First-principles data

NaFe2F6 (P42nm) | r2SCAN+U | volume: 12 Å³ per atom
Ca3LaAs3 (R3c) | DFT-r2SCAN | volume: 26 Å³ per atom
PdPb2 (I4/mcm) | DFT-r2SCAN | volume: 24 Å³ per atom [expt.: volume 22.95 Å³/atom (diffraction)]
MgMn6Sn6 (P6/mmm) | DFT-r2SCAN | volume: 20 Å³ per atom
Tl2BeBr4 (P4_2/mcm) | DFT-r2SCAN | volume: 31 Å³ per atom
Lu2TaO5(OH) (Pc) | DFT-HSE06 | volume: 12 Å³ per atom
Rb2CrO3 (Cmcm) | r2SCAN+U | volume: 20 Å³ per atom
Sr2NiH2O2 (Fmmm) | DFT-r2SCAN | volume: 15 Å³ per atom
ThPtSn (P6_3mc) | DFT-r2SCAN | volume: 24 Å³ per atom
Ba3Fe3O7 (C2/c) | DFT-r2SCAN | volume: 15 Å³ per atom
Na3NiO3 (C2/m) | DFT-r2SCAN | volume: 13 Å³ per atom
PbSbO2Br (Cmcm) | r2SCAN+rVV10 | volume: 20 Å³ per atom